Calculated properties

- Ca3NF3 in P21/m: r²SCAN+D3(BJ)-ATM volume per atom 15.0 A^3/atom
- Mn2BaSb2 in Fmmm: DFT-HSE06 computed energy gap 0.00 eV [observed: Mn2BaSb2 (tetragonal ThCr2Si2-type, I4/mmm): band gap 0.41 eV (four-probe electrical resistivity)]
- B2CTe in I-42d: PBEsol on HSE06 bands with spin–orbit coupling electron mobility averaged over all directions at 300 K 739.0 cm²/Vs, basal-plane component of the electron mobility tensor at 300 K 1033 cm²/Vs, electron mobility parallel to c at 300 K 150.1 cm²/Vs, isotropically averaged hole mobility (T = 300 K) 606.8 cm²/Vs, in-plane (ab) hole mobility at 300 K 618.3 cm²/Vs, c-axis hole mobility at 300 K 583.8 cm²/Vs
- ordered In0.5Al0.25Ga0.25Se in I-42m: DFT-r2SCAN formation enthalpy -0.69 eV/atom
- AgSc2Si2 in P4/mbm: MS0 density of states within about 0.2 eV of the Fermi energy 0.435 states/eV per atom
- ordered Ga0.5Al0.5P in P-4m2, -0.5% biaxial strain in the (001) plane: DFT-r2SCAN (remark: without LO-TO splitting) highest phonon wavenumber at q = 0 (without LO–TO splitting) 442 1/cm
- AuSr2Sb in P4/mmm: PBEsol+D3(BJ) density of states within about 0.2 eV of the Fermi energy 0.309 states/eV per atom, mean Fermi velocity ⟨vF⟩ 6.382 10⁵ m/s
- Pb2Lu2O7 in Fd-3m: DD-RSH-CAM computed energy gap 3.06 eV
- Ta4CO in C2/m: HISS density of states within about 0.2 eV of the Fermi energy 0.331 states/eV per atom
- CuScGe in P-62m: DFT-HSE06 density of states within about 0.2 eV of the Fermi energy 0.109 states/eV per atom
- Sr3VPO8 in R3m: DFT-r2SCAN volume per atom 13.4 A^3/atom
- Bi4AsPSe3S in Cm: GW (G0W0@HSE06) (remark: doubtful: the step to a band edge, which was taken from another method's bands, may not hold here) computed energy gap 0.67 eV
- L12 AgPt3, -0.8% uniaxial strain along [001]: DFT-r2SCAN ρ_calc 18.44 g cm⁻³, average distance from each atom to its closest neighbor 2.800 Å, shortest Ag–neighbor distance in the first coordination shell 2.800 Å, longest Ag bond length in the first coordination shell 2.816 Å, mean transverse normal strain 0.337 %
- Ga4N3As in P3m1, +3% uniaxial strain along [1-100], other dimensions held: DFT-PBEsol min. optical phonon freq. at Γ (imag. as negative) 53.81 1/cm
- Al3NPAs in Imm2, -3% biaxial strain in the (001) plane: DFT-PBEsol strain energy 14.04 meV/atom, average in-plane stress (tensile positive) -4.434 GPa
- Hf3Te2 in I4/mmm: r²SCAN+D3(BJ) (remark: without LO-TO splitting) highest phonon wavenumber at q = 0 (without LO–TO splitting) 175 1/cm